Computed values

Calculations on CsBrF2 [R-3m] (in the unit cell of CsClF2) with HLE17 yield a calculated lowest direct bandgap of 3.953 eV.
With HSE06, we obtain for ordered In0.5Ga0.5P [P3m1] (biaxially strained by +0.75% in the (0001) plane) a calculated lowest direct bandgap of 1.387 eV. Measurements on unstrained In0.5Ga0.5P (alloy, F-43m) find a band gap of 1.9 eV (298 K, direct, random alloy (disordered Ga/In)).
Calculations on C5N4 [R3c] (+4.5% shear strain between [1-100] and [11-20]) with mBJ yield a calculated lowest direct bandgap of 6.554 eV.
Calculations on RaPtCl6 [R-3m] with BEEF-vdW yield a calculated lowest direct bandgap of 1.668 eV.
With HSE06, we obtain for ordered In0.8Ga0.2As [I-4] (in the unit cell of In4GaP5) a calculated lowest direct bandgap of 1.207 eV. When In0.8Ga0.2As (alloy, zinc blende, F-43m) is measured, the band gap is 0.55 eV (film, 77 K, photoluminescence).
Calculations on TeP2O6F2 [P-3] (biaxially strained by +2% in the (0001) plane) with HSE12s yield a calculated lowest direct bandgap of 5.082 eV.
With HSE06+D3(BJ), we obtain for LiO2I [P42/ncm] a calculated lowest direct bandgap of 2.064 eV.
With HSE06, we obtain for Pb6S2SeTe3 [C2/m] (biaxially strained by +0.75% in the (001) plane) a calculated lowest direct bandgap of 1.075 eV and a median of the optical transition energies of 2.782 eV.
Calculations on NaSnCl3 [Pm] (in the unit cell of CuSnCl3) with RS-DDH yield a calculated lowest direct bandgap of 5.272 eV.
Calculations on Mg2Zn3O5 [Imm2] (-1.5% biaxial strain in the (001) plane) with revTPSS yield a calculated lowest direct bandgap of 1.529 eV. As measured, Zn0.6Mg0.4O (alloy, wurtzite, P63mc) has an optical gap of 4.35 eV (film, 298 K, approximate, excitonic absorption edge, barrier layers, optical transmittance).
With HSE03, we obtain for Tl2SCl4Br2 [I4/mmm] a calculated lowest direct bandgap of 2.676 eV.
Calculations on SrCaPb [Pnma] (applied [010]–[001] shear of +2.4%) with HSE06 yield a calculated lowest direct bandgap of 0.663 eV.